Calculated properties

Q: What does r2SCAN give for NC|Si3|CN at −3% strain with 20×10¹² holes per cm²?
A: The energy-gap Stark shift is -4 meV, the V$_{gate}$ is -5.43 V and the CET is 1.67 nm.

Q: What does r2SCAN give for RbScO$_2$ [P6$_3$/mmc]?
A: The volume is 14.6 A^3/atom.
Experimentally, RbScO2 (P63/mmc) has a volume of 14.63 Å³/atom (diffraction).

Task: estimate the PBEsol result for SiC: 4H-SiC with 1 C, 1 O and 1 P added, in charge state −1, structure b5e0f6.
Answer: E − E$_{start}$ -0.25 eV

Q: What does r2SCAN give for Li$_2$TiS$_2$ [P-3m1]?
A: The total magnetic moment per atom is 0.00 Bohr magnetons per atom.

Q: What does r2SCAN give for the Y$_2$Ni$_6$In (001) surface [I4$_1$/amd] (non-spin-polarized)?
A: The work function φ is 4.10 eV.

Q: What does r²SCAN+D4 give for Ag$_2$ZnBr$_4$ [Fddd]?
A: The volume is 28.2 A^3/atom.

Q: What does r²SCAN+rVV10 give for YbCuC [C2/m]?
A: The volume is 14.8 A^3/atom.

Q: What does PBEsol give for Cu$_3$Zn$_2$S$_4$ [Pm]?
A: The density is 4.82 g/cm3 and the electronic DOS g(E$_F$) is 0.28 per eV per atom.

Q: What does r²SCAN-D4 give for Mg(pyrazine)2SiF6 at −1.5% strain?
A: The E$_{bind}$(CO$_2$) is 48.9 kJ/mol, the E$_{bind}$(C$_2$H$_2$) is 50.6 kJ/mol and the binding energy of xenon is 30.4 kJ/mol.

Q: What does HSE (33% exact exchange) defect energies in mass action give for CuI doped to 10^16 cm⁻³ with zinc and grown at 350 °C with the anion chemical potential a fraction 0.65 of the way from the anion-poor to the anion-rich limit?
A: The decimal logarithm of the hole number density per cubic centimetre is 19.75.

Task: estimate the r2SCAN result for the LuCoIr$_2$B$_2$ (021) surface [Cmmm] (non-spin-polarized).
Answer: γ$_{surf}$ 2.26 J/m2

Q: What does r²SCAN, of the electrons alone give for β-gallium oxyhydroxide [Pmn2$_1$]?
A: The optical refractive index is 1.909 and the n$_{max}$ − n$_{min}$ is 0.014.
Measurements on GaO(OH) (Pnma) find a refractive index of 1.827 (at 589 nm).